Simulation summary

When the (110) surface of rock-salt ZrN (space group Fm-3m) (16.3 Å film) is calculated with PBE, the surface energy per unit area is 2.55 J/m². When monoclinic Sb4As3Br3 (space group C2/m, no. 12) is calculated with r²SCAN+D3(BJ), the electronic density of states near the Fermi level (within about 0.2 eV) is 0.108 states/eV per atom. We ran PBE on MnP-type palladium monosilicide (001) (space group Pnma, no. 62) (12.2 Å film) and found that its work function is 4.57 eV. We ran optB88-vdW on a sheet of Ge2SSe (space group Pmc21) (3 layers) (remark: doubtful) and found that its EA is 3.65 eV. When tetragonal MnLiAs (space group P4/nmm, no. 129) is calculated with r2SCAN (remark: not the ground state), the electronic density of states near the Fermi level (within about 0.4 eV) is 0.568 states/eV per atom, the spin polarisation near the Fermi level is 4.50 % and the highest spin moment of any atom is 3.274 μB. In experiments on MnLiAs (tetragonal, antiferromagnetic, P4/nmm), the ordered moment is 3.72 μB (for Mn, 1.6 K, neutron powder diffraction). We ran LAK on Al7P2As2Sb3 (space group R3m) (remark: doubtful: it includes the strain energy of another functional's geometry) and found that its formation energy per atom is -0.40 eV atom⁻¹. When a Zn substitutional on Ga (ZnGa) (4-fold site) in monoclinic ordered GaAl0.5In0.5O3 (space group Cm, no. 8) (1 in 6) is calculated with HSE06+D3(BJ), the calculated largest eigenvalue gap in the neighborhood of the Fermi level is 2.903 eV, the calculated E_gap (HOMO-LUMO) is 0.489 eV, the net spin magnetisation per cell is 1 μB and the highest spin moment of any atom is 0.435 μB. We ran LDA on a Sn substitutional on Sb (SnSb) in marcasite-type chromium diantimonide (1 in 16) (remark: not the ground state; doubtful: it includes the strain energy of another functional's geometry) and found that its substitution energy E_sub is 0.37 eV. We ran LDA on a Sb substitutional on Se (SbSe) (site 2 of 4) in triclinic KRbSe3 (space group P1, no. 1) (1 in 18) and found that its calculated largest eigenvalue gap in the neighborhood of the Fermi level is 0.734 eV and its calculated E_gap (HOMO-LUMO) is 0.000 eV. We ran PBE on monoclinic Sn2Ni3Sb2 (001) (space group C2/m, no. 12) (10.4 Å film) and found that its work function is 4.39 eV. We ran PBE+D3(BJ) on a Pb substitutional on Al (PbAl) (site 4 of 5) in triclinic Al5In2AsSb6 (space group P1, no. 1) (1 in 10) (remark: doubtful: it includes the strain energy of another functional's geometry) and found that its substitution energy E_sub is 1.12 eV. When cubic Bi3Sb (space group Fm-3m, no. 225) is calculated with PBE+D3 (remark: doubtful), the electronic density of states near the Fermi level (within about 0.4 eV) is 0.610 states/eV per atom. We ran LDA on orthorhombic GeSi5 (100) (space group Imm2, no. 44) (7.8 Å film, hydrogen-capped) and found that its VBM depth below vacuum is 4.81 eV. When a Ni substitutional on Cu (NiCu) in tetragonal Cu2BaAs2 (space group I4/mmm, no. 139) (1 in 10) is calculated with PBEsol, the lattice constant a is 4.176 angstrom, the length of lattice vector c is 11.47 angstrom, the average bond length at the dopant site (4 nearest neighbors) is 2.353 angstrom and the lattice volume change on a per-atom basis is -0.470 %. We ran PBE+D3(BJ) on a 2D sheet of rhombohedral InSbSe3 (space group R3m, no. 160) (1 layer) and found that its harmonic mean of the directional hole effective masses is 0.380 mₑ. We ran PBE on a (110) slab of orthorhombic tridymite (silicon(IV) oxide) (space group C222_1, no. 20) (13.1 Å film) and found that its calculated Eg is 1.74 eV. In experiments on bulk SiO2 (phase not stated), the band gap is 8.8 eV (approximate value).